{"formula": "SnGe7", "sg": "R3", "case": "+3.6% biaxial strain in the (0001) plane", "xc": "GFN1-xTB (tight binding)", "near-Fermi-level density of states (DOS, window half-width ≈ 0.2 eV) [states/eV per atom]": 0.392, "elastic strain energy [meV atom⁻¹]": 17.70, "average in-plane stress (σxx + σyy)/2 (tensile > 0) [GPa]": 3.341}
{"formula": "titanium disilicide", "sg": "#225", "xc": "PBE", "near-Fermi-level density of states (DOS, window half-width ≈ 0.2 eV) [states/eV per atom]": 1.055, "mean Fermi velocity ⟨vF⟩ [10⁵ m/s]": 3.639, "spin polarization near the Fermi level [%]": 19.50, "largest atomic spin magnetic moment [Bohr magnetons]": 0.265}
{"formula": "Ge₂Pd₆Si", "sg": "#174", "case": "+1.5% biaxial strain in the (0001) plane, other dimensions held", "xc": "SCAN", "near-Fermi-level density of states (DOS, window half-width ≈ 0.2 eV) [states/eV per atom]": 0.213}
{"formula": "ScBN2", "sg": "Cmm2", "xc": "LDA", "near-Fermi-level density of states (DOS, window half-width ≈ 0.2 eV) [states/eV per atom]": 0.241, "mean Fermi velocity ⟨vF⟩ [10⁵ m/s]": 3.223}
{"formula": "BaCrO₃", "sg": "#221", "case": "on the lattice of BaMoO3", "xc": "LDA", "near-Fermi-level density of states (DOS, window half-width ≈ 0.2 eV) [states/eV per atom]": 0.812, "spin polarization near the Fermi level [%]": 98.16, "largest atomic spin magnetic moment [Bohr magnetons]": 1.706, "Hill-averaged shear modulus GH [GPa]": 63.21, "polycrystalline Young's modulus (Hill) [GPa]": 161.2, "C11 [GPa]": 151.7}
{"formula": "Pd₂TiZn", "sg": "#123", "case": "+1% biaxial strain in the (001) plane", "xc": "RPBE", "near-Fermi-level density of states (DOS, window half-width ≈ 0.2 eV) [states/eV per atom]": 0.945, "mean Fermi velocity ⟨vF⟩ [10⁵ m/s]": 2.717, "elastic strain energy [meV atom⁻¹]": 1.981, "average in-plane stress (σxx + σyy)/2 (tensile > 0) [GPa]": 1.956}
{"formula": "β′-AgZn", "sg": "#221", "case": "-2.25% biaxial strain in the (001) plane, other dimensions held", "xc": "PBE", "near-Fermi-level density of states (DOS, window half-width ≈ 0.2 eV) [states/eV per atom]": 0.239, "mean Fermi velocity ⟨vF⟩ [10⁵ m/s]": 14.77, "average in-plane stress (σxx + σyy)/2 (tensile > 0) [GPa]": -4.745}
{"formula": "γ′-trinickel aluminide", "experimental value": "shear modulus = 77.8 GPa (L1_2), Young's modulus = 203.1 GPa (polycrystal, 298 K), C11 = 224 GPa (single crystal)", "xc": "PBEsol", "near-Fermi-level density of states (DOS, window half-width ≈ 0.2 eV) [states/eV per atom]": 0.904, "mean Fermi velocity ⟨vF⟩ [10⁵ m/s]": 2.379, "spin polarization near the Fermi level [%]": -39.00, "Hill-averaged shear modulus GH [GPa]": 94.01, "polycrystalline Young's modulus (Hill) [GPa]": 244.2, "C11 [GPa]": 268.2}
{"formula": "CaGeSi", "sg": "#160", "xc": "PBE", "near-Fermi-level density of states (DOS, window half-width ≈ 0.2 eV) [states/eV per atom]": 0.192, "mean Fermi velocity ⟨vF⟩ [10⁵ m/s]": 4.282}
{"formula": "RuAl", "sg": "R-3m", "xc": "PBE", "near-Fermi-level density of states (DOS, window half-width ≈ 0.2 eV) [states/eV per atom]": 0.692, "mean Fermi velocity ⟨vF⟩ [10⁵ m/s]": 4.440}
{"formula": "BrPSbTl", "sg": "#160", "case": "+0.8% biaxial strain in the (0001) plane", "xc": "PBE", "near-Fermi-level density of states (DOS, window half-width ≈ 0.2 eV) [states/eV per atom]": 0.113}
{"formula": "Mn₃Sn", "sg": "#194", "case": "spins alternating (0001) planes", "experimental value": "Mn3Sn (P63/mmc): ordered moment = 3 μB (for Mn, by neutron diffraction)", "xc": "PBE", "near-Fermi-level density of states (DOS, window half-width ≈ 0.2 eV) [states/eV per atom]": 0.632, "largest atomic spin magnetic moment [Bohr magnetons]": 1.842}